Task: estimate the PET-MAD-S 1.6 (machine-learned potential) result for Pb3Si in No. 160 (remark: without LO-TO splitting).
Answer: highest Γ-point phonon frequency 285 cm^-1

Q: What does r2SCAN meta-GGA give for NaInTe2 in I4/mcm (at 0.5 GPa)?
A: The hole effective mass mh* harmonically averaged over directions is 0.511 m_e.

Q: What does GGA-PBE give for calcite-type vanadium borate (ε_biax = +1% in the (0001) plane, all other strains zero)?
A: The mean nearest-neighbour distance is 1.525 Å, the smallest first-neighbour distance of boron is 1.392 Å and the longest B–neighbour distance in the first coordination sphere is 1.392 Å.

Q: What does r2SCAN meta-GGA give for TiMoN2 in No. 164 (under 7.5 GPa pressure)?
A: The cell volume per atom is 9.6 A^3/atom.

Task: estimate the HSE06 hybrid DFT result for titanium dioxide in No. 137 (constrained to the HfO2 lattice).
Answer: calculated direct band gap 3.549 eV
Measurements on unstrained TiO2 (anatase, I41/amd) find a smallest direct gap of 3.98 eV (experiment quoted from earlier work).

Q: What does PET-OMAD-S+D3(BJ) (machine-learned potential) give for a free-standing 2D crystal of boron nitride?
A: The lowest zone-centre optic mode frequency (negative when imaginary) is 763.3 cm^-1.

Q: What does GGA-PBEsol give for ordered Al0.2Ga0.8 in No. 125?
A: The formation energy from the elements is 0.05 eV atom⁻¹.

Q: What does GGA-PBEsol give for ZrSnGe2O8 in No. 65 (remark: without LO-TO splitting)?
A: The highest Γ-point phonon frequency is 785 cm^-1.

Q: What does PET-OMat-S (machine-learned potential) give for Pt2GeNi in No. 31?
A: The formation energy from the elements is -0.20 eV atom⁻¹.

Task: estimate the MACE-MPA-0 (machine-learned potential) result for Li2TaSbO6 in R3.
Answer: formation energy from the elements -2.34 eV atom⁻¹

Task: estimate the GGA-PBE result for Ta3VS10 in No. 25 (under 4 GPa pressure).
Answer: cell volume per atom 21.1 A^3/atom

Q: What does GGA-PBE give for NaH6TeO6F in No. 146 (-0.8% uniaxial deformation along [0001])?
A: The unit-cell parameter a is 6.143 Å, the unit-cell parameter c is 13.39 Å, the D_calc is 3.091 g/cm³, the mean nearest-neighbour distance is 1.202 Å, the smallest first-neighbour distance of fluorine is 1.503 Å and the longest F–neighbour distance in the first coordination sphere is 1.503 Å.